Calculated properties

| Compound | Symmetry | Case | Theory | Remark | Result | experiment |
|---|---|---|---|---|---|---|
| V<sub>3</sub>MnO<sub>8</sub> | Cm, monoclinic | - | PBEsol | - | electronic density of states near the Fermi level (within about 0.4 eV) 0.341 states/eV per atom; spin polarization near the Fermi level 65.72 %; maximum site-projected spin moment 3.226 Bohr magnetons | - |
| Ti<sub>3</sub>MoRh<sub>2</sub> | P-3m1, trigonal | - | AM05 | - | electronic density of states near the Fermi level (within about 0.4 eV) 0.557 states/eV per atom | - |
| TiHf<sub>2</sub>NbO<sub>8</sub> | Cm, monoclinic | -2.4% uniaxial deformation along [001] | r²SCAN | doubtful: the average over energy may be far from the value at the Fermi level itself, and can even change the other way | electronic density of states near the Fermi level (within about 0.4 eV) 0.513 states/eV per atom | - |
| HfWO4 | P4/nmm | +1% biaxial strain in the (001) plane | PBEsol | - | electronic density of states near the Fermi level (within about 0.4 eV) 0.669 states/eV per atom; elastic strain energy 3.792 meV atom⁻¹; average of the two in-plane principal stresses (tension taken as positive) 6.573 GPa | - |
| YAu<sub>2</sub>Sn | Fm-3m, cubic | - | PBEsol | - | electronic density of states near the Fermi level (within about 0.4 eV) 0.344 states/eV per atom | - |
| Y4GeBiSe2 | P2/m | - | GAM | - | electronic density of states near the Fermi level (within about 0.4 eV) 0.307 states/eV per atom | - |
| VIn<sub>3</sub>O<sub>6</sub> | R3, rhombohedral | spin-polarized, FM | LDA | doubtful: the average over energy may be far from the value at the Fermi level itself, and can even change the other way | electronic density of states near the Fermi level (within about 0.4 eV) 0.370 states/eV per atom | - |
| hexagonal CeFe2Zn3 intermetallic | P6/mmm, no. 191 | - | LDA | - | electronic density of states near the Fermi level (within about 0.4 eV) 1.437 states/eV per atom; maximum site-projected spin moment 1.650 Bohr magnetons | - |
| indium(III) antimonide | Cmcm, orthorhombic | under biaxial strain of +1% in the (010) plane | PBEsol | - | electronic density of states near the Fermi level (within about 0.4 eV) 0.385 states/eV per atom; elastic strain energy 1.690 meV atom⁻¹; average of the two in-plane principal stresses (tension taken as positive) 1.001 GPa | - |
| ordered Ti<sub>2</sub>Mo<sub>0.5</sub>W<sub>0.5</sub>SeTe<sub>5</sub> | Cm, monoclinic | - | rVV10 | - | electronic density of states near the Fermi level (within about 0.4 eV) 0.808 states/eV per atom | - |
| Ba<sub>4</sub>Sn<sub>2</sub>Sb<sub>5</sub> | P2/m, monoclinic | - | r²SCAN | - | electronic density of states near the Fermi level (within about 0.4 eV) 0.395 states/eV per atom | - |
| NbWCo<sub>9</sub>Cu | R3m, rhombohedral | - | r²SCAN | - | electronic density of states near the Fermi level (within about 0.4 eV) 0.748 states/eV per atom; spin polarization near the Fermi level -59.51 %; arithmetic mean of the Voigt and Reuss shear moduli 93.72 GPa; Young's modulus (Voigt–Reuss–Hill average) 247.4 GPa; second-order elastic constant C<sub>11</sub> 369.8 GPa; second-order elastic constant C<sub>12</sub> 196.9 GPa | - |
| VHfS4 | I-4 | no spin | r²SCAN | - | electronic density of states near the Fermi level (within about 0.4 eV) 0.832 states/eV per atom | - |
| SrCaPd<sub>2</sub>CuGe<sub>3</sub> | P1, triclinic | +2% uniaxial deformation along [001] | PBEsol | - | electronic density of states near the Fermi level (within about 0.4 eV) 0.574 states/eV per atom; elastic strain energy 1.189 meV atom⁻¹; uniaxial stress (tension positive) 1.128 GPa | - |
| U<sub>2</sub>RuGa<sub>8</sub> | P4/mmm, tetragonal | +0.8% uniaxial deformation along [001] | r²SCAN | not the ground state | electronic density of states near the Fermi level (within about 0.4 eV) 0.528 states/eV per atom; spin polarization near the Fermi level 19.72 % | - |
| TaRuCu<sub>3</sub>Pt | R3m, rhombohedral | - | r2SCAN+SOC | - | electronic density of states near the Fermi level (within about 0.4 eV) 0.780 states/eV per atom | - |
| ordered PtS<sub>1.25</sub>Te<sub>0.75</sub> | Pm, monoclinic | strained +4.5% in shear between [100] and [010] | MS0 | - | electronic density of states near the Fermi level (within about 0.4 eV) 0.224 states/eV per atom | - |
| Cu3SbTe4 | Pmm2 | Aem2 order | PBEsol | - | electronic density of states near the Fermi level (within about 0.4 eV) 0.475 states/eV per atom; energy per atom referenced to the I-42m atomic arrangement 38.52 meV atom⁻¹ | - |
| Ti<sub>2</sub>Co<sub>5</sub>NiAl<sub>4</sub> | I4/mmm, tetragonal | - | PBEsol | - | electronic density of states near the Fermi level (within about 0.4 eV) 0.682 states/eV per atom; arithmetic mean of the Voigt and Reuss shear moduli 75.27 GPa; Young's modulus (Voigt–Reuss–Hill average) 199.5 GPa; second-order elastic constant C<sub>11</sub> 332.8 GPa; second-order elastic constant C<sub>12</sub> 81.89 GPa; second-order elastic constant C<sub>13</sub> 153.4 GPa | - |
| VPt2S6 | R-3 | no spin | r²SCAN | - | electronic density of states near the Fermi level (within about 0.4 eV) 0.761 states/eV per atom | - |
| Hf<sub>2</sub>ZrNi<sub>4</sub>Ge<sub>2</sub>Si<sub>2</sub> | Immm, orthorhombic | - | r2SCAN+rVV10 | - | electronic density of states near the Fermi level (within about 0.4 eV) 0.343 states/eV per atom | - |
| LaMn7O12 | Im-3 | - | PBEsol | - | electronic density of states near the Fermi level (within about 0.4 eV) 0.440 states/eV per atom; spin polarization near the Fermi level -21.18 %; maximum site-projected spin moment 3.766 Bohr magnetons | LaMn7O12 (C2/m): ordered moment = 3.86 μB (for Mn, the largest, on the A-site manganese, at 1.5 K, by neutron diffraction, on a powder) |
| ZrTaMo2S8 | Pmm2 | +2% biaxial strain in the (010) plane | LDA | - | electronic density of states near the Fermi level (within about 0.4 eV) 0.548 states/eV per atom | - |
| MnNi<sub>5</sub>Cu<sub>6</sub> | Immm, orthorhombic | at p = 9 GPa | SOGGA11 | - | electronic density of states near the Fermi level (within about 0.4 eV) 1.031 states/eV per atom; spin polarization near the Fermi level -10.18 %; maximum site-projected spin moment 3.201 Bohr magnetons | - |
| SmAuGe | Cmc2<sub>1</sub>, orthorhombic | - | HSE06 | - | electronic density of states near the Fermi level (within about 0.4 eV) 0.536 states/eV per atom; maximum site-projected spin moment 5.290 Bohr magnetons | - |
| MoRu5CoAl5 | I-4m2 | - | rSCAN | - | electronic density of states near the Fermi level (within about 0.4 eV) 0.426 states/eV per atom | - |
| Mo6MnFeAl4C4 | Cm | +2.4% uniaxial strain along [010], other dimensions held | PBEsol | - | electronic density of states near the Fermi level (within about 0.4 eV) 0.559 states/eV per atom; spin polarization near the Fermi level -18.93 %; maximum site-projected spin moment 1.601 Bohr magnetons; elastic strain energy 7.390 meV atom⁻¹; uniaxial stress (tension positive) 7.708 GPa | - |
| TaMoO<sub>5</sub> | P4/nmm, tetragonal | - | PBEsol+SOC | - | electronic density of states near the Fermi level (within about 0.4 eV) 0.349 states/eV per atom | - |
| AgBiTe2 | R-3m | started as R-3m | PBEsol | - | electronic density of states near the Fermi level (within about 0.4 eV) 0.246 states/eV per atom; structural energy difference relative to the R3m form -178.5 meV atom⁻¹ | - |
| TiSn<sub>3</sub>SSe<sub>7</sub> | Pm, monoclinic | under biaxial strain of -2.4% in the (001) plane | LDA | - | electronic density of states near the Fermi level (within about 0.4 eV) 0.284 states/eV per atom | - |
| VPt<sub>4</sub>Se<sub>10</sub> | C2/m, monoclinic | - | rev-vdW-DF2 | - | electronic density of states near the Fermi level (within about 0.4 eV) 0.375 states/eV per atom; spin polarization near the Fermi level 42.19 %; maximum site-projected spin moment 1.432 Bohr magnetons | - |
| CaCoNiSi<sub>2</sub> | Imma, orthorhombic | - | HSE06 | - | electronic density of states near the Fermi level (within about 0.4 eV) 0.340 states/eV per atom | - |